{"compound": "rhombohedral CdIn4As4S (11-20) surface", "space_group": "#160", "system": "t_film = 6.5 Å", "method": "HSE06", "theoretical band gap [eV]": 1.24}
{"compound": "elemental mercury (Hg)", "system": "(001)-oriented slab, thickness of about 8 Å, with substitution of the outermost Hg by In", "method": "PBEsol", "theoretical band gap [eV]": 0.00}
{"compound": "tetragonal lanthanum oxyiodide (LaOI)", "space_group": "#129", "system": "2D form, 1 layer thick", "method": "HSE06", "theoretical band gap [eV]": 4.82, "experiment": "bulk LaOI (P4/nmm): band gap 4.82 eV (powder, diffuse reflectance)"}
{"compound": "trigonal KMgNiO6I", "space_group": "#149", "method": "r2SCAN", "remark": "doubtful: two programs disagree under PBEsol", "theoretical band gap [eV]": 2.47}
{"compound": "triclinic Cu2ZnSnSe2S2", "space_group": "#1", "method": "HSE06+D3(BJ)", "theoretical band gap [eV]": 1.02}
{"compound": "orthorhombic TiVO4 (100) surface", "space_group": "#31", "system": "t_film = 8.7 Å", "method": "PBE", "theoretical band gap [eV]": 0.00}
{"compound": "trigonal InAl2N3 (11-20) surface", "space_group": "#156", "system": "t_film = 6.5 Å", "method": "HSE06@PBE", "theoretical band gap [eV]": 2.25}
{"compound": "ZnHg3Te4", "space_group": "P-43m", "method": "HSE06", "theoretical band gap [eV]": 0.41}
{"compound": "monoclinic AgBiO2 (010) surface", "space_group": "#12", "system": "t_film = 5.3 Å", "method": "HSE06", "theoretical band gap [eV]": 2.18}
{"compound": "trigonal Cs2PdC2", "space_group": "#164", "method": "HSE06", "theoretical band gap [eV]": 2.56}
{"compound": "cubic CdCuAl4O8", "space_group": "#216", "method": "WC", "theoretical band gap [eV]": 0.00}
{"compound": "rhombohedral NaLaOSe (11-20) surface", "space_group": "#160", "system": "t_film = 4.0 Å", "method": "PBE+D3", "theoretical band gap [eV]": 2.90}
{"compound": "rhombohedral Zn2NCl", "space_group": "#160", "method": "PBE+D3(BJ)", "remark": "doubtful: the gap is so narrow that the bands may be crossed or inverted", "theoretical band gap [eV]": 0.04, "experiment": "Zn2NCl (Pna21): band gap 3.21 eV"}
{"compound": "orthorhombic Li2AgAlN2 (100) surface", "space_group": "#31", "system": "t_film = 4.8 Å", "method": "PBE", "remark": "doubtful: the cells may differ in a second way, such as a distortion that only some of them made, so their differences needn't come from the stated change", "theoretical band gap [eV]": 0.65}
{"compound": "cubic Li3Mg5", "space_group": "#229", "method": "PBEsol", "theoretical band gap [eV]": 0.00}
{"compound": "monoclinic BiSb3S3Te3", "space_group": "#8", "system": "2D form, 1 layer thick", "method": "HSE06@PBE", "theoretical band gap [eV]": 1.13}
{"compound": "β-Si3N4", "space_group": "P63/m", "system": "(0001) surface, 7.3 Å film", "method": "PBE0@PBE", "theoretical band gap [eV]": 4.09, "experiment": "bulk Si3N4 (amorphous): band gap 5.0 eV (stoichiometric)"}
{"compound": "B1 lead(II) selenide (110) surface", "system": "t_film = 13.1 Å", "method": "PBE", "theoretical band gap [eV]": 0.77, "experiment": "bulk PbSe (Fm-3m): band gap 0.27 eV (approximate)"}
{"compound": "tetragonal tin(IV) selenide (SnSe2)", "space_group": "#122", "system": "(110) slab, t_film = 13.4 Å", "method": "PBE", "theoretical band gap [eV]": 1.17, "experiment": "bulk SnSe2 (P-3m1): band gap 1.02 eV"}
{"compound": "monoclinic NbMoSn2S5Se3", "space_group": "#8", "method": "rev-vdW-DF2", "theoretical band gap [eV]": 0.00}
{"compound": "trigonal titania (TiO2)", "space_group": "#154", "method": "r2SCAN0", "theoretical band gap [eV]": 6.10, "experiment": "TiO2 (phase not stated): band gap 3.2 eV (pure)"}
{"compound": "BaTiO3", "space_group": "Amm2", "method": "HSE06", "theoretical band gap [eV]": 3.85, "experiment": "BaTiO3 (P4mm): band gap 3.2 eV (undoped)"}
{"compound": "trigonal Zn3SSe2", "space_group": "#156", "method": "PBE", "theoretical band gap [eV]": 1.25}
{"compound": "BaSr2Sn3O9", "space_group": "P-3m1", "method": "AM05", "theoretical band gap [eV]": 0.79}